{"compound": "SnWS3Se", "space_group": "#6", "method": "hybrid DFT (HSE06)", "density of states within about 0.2 eV of the Fermi level [states/eV per atom]": 0.152}
{"compound": "SnCoSc2Ge", "space_group": "#12", "method": "r²SCAN+rVV10", "calculated band gap [eV]": 0.00}
{"compound": "W7Ta", "space_group": "#123", "system": "+1% biaxial strain in the (100) plane", "method": "DFT (PBEsol)", "density of states within about 0.2 eV of the Fermi level [states/eV per atom]": 0.367, "energy relative to the unstrained cell [meV/atom]": 5.154, "mean in-plane stress, positive in tension [GPa]": 5.220}
{"compound": "Nb3Ta4", "space_group": "#191", "method": "hybrid DFT (HSE06)", "bulk modulus [GPa]": 197}
{"compound": "UGe2 (uranium digermanide)", "space_group": "#65", "system": "+4.5% biaxial strain in the (100) plane", "method": "DFT (PBEsol)", "longest distance from U to its first shell of neighbours [Å]": 3.500, "strain normal to the (100) plane [%]": -3.490}
{"compound": "Ti5Cu6W", "space_group": "#65", "method": "hybrid DFT (HSE06)", "formation energy [eV per atom]": 0.11}
{"compound": "In3Ti5", "space_group": "#65", "method": "hybrid DFT (HSE06)", "remark": "without LO-TO splitting", "highest zone-center phonon [cm⁻¹]": 274}
{"compound": "brookite titanium dioxide", "system": "+1.5% uniaxial strain along [100]", "method": "DFT (r2SCAN)", "lattice constant a [Å]": 5.227, "lattice constant b [Å]": 9.135, "lattice constant c [Å]": 5.439, "density [g/cm³]": 4.085, "mean distance to the nearest neighbour [Å]": 1.895, "shortest distance from O to its first shell of neighbours [Å]": 1.876, "experiment": "TiO2 (Pbca): a = 5.145, b = 9.184, c = 5.447 Å (diffraction, on the paper's own axes); unstrained TiO2 (brookite, Pbca): density = 4.119 g/cm³ (298 K, X-ray diffraction)"}
{"compound": "CuMnO2", "space_group": "P-1", "system": "-2% uniaxial strain along [100]", "method": "DFT (PBEsol)", "electron effective mass [electron masses]": 0.99}
{"compound": "C6H5N3OS", "space_group": "#4", "system": "at 2 GPa", "method": "rVV10", "volume [Å³ per atom]": 9.4, "experiment": "C6H5N3OS (P21) at ambient pressure: volume = 10.86 Å³/atom (diffraction)"}
{"compound": "CrTlF6", "space_group": "#148", "system": "+0.75% biaxial strain in the (0001) plane", "method": "SOGGA11-X", "magnetic moment [μB per atom]": 0.38}
{"compound": "Ga2MgSrBaP4", "space_group": "#8", "method": "mBEEF", "calculated smallest direct gap [eV]": 0.890}
{"compound": "WY6S12", "space_group": "#148", "system": "-2.4% biaxial strain in the (0001) plane", "method": "MACE-MPA-0 (machine-learned potential)", "energy relative to the unstrained cell [meV/atom]": 8.892, "mean in-plane stress, positive in tension [GPa]": -2.567}
{"compound": "Ruddlesden-Popper ZrBa2O4", "space_group": "#139", "system": "+3% shear strain between [001] and [100]", "method": "DFT (r2SCAN)", "remark": "doubtful", "hole mass (harmonic mean over directions) [m_e]": 1.611}
{"compound": "Au3AgPd2Cr2", "space_group": "#69", "method": "DFT (r2SCAN)", "longitudinal speed of sound in a polycrystal [km/s]": 3.949, "transverse speed of sound in a polycrystal [km/s]": 1.889, "elastic Debye temperature [K]": 250.1}
{"compound": "In5La4O13", "space_group": "#55", "method": "DFT (PBEsol)", "elastic Debye temperature [K]": 378.9}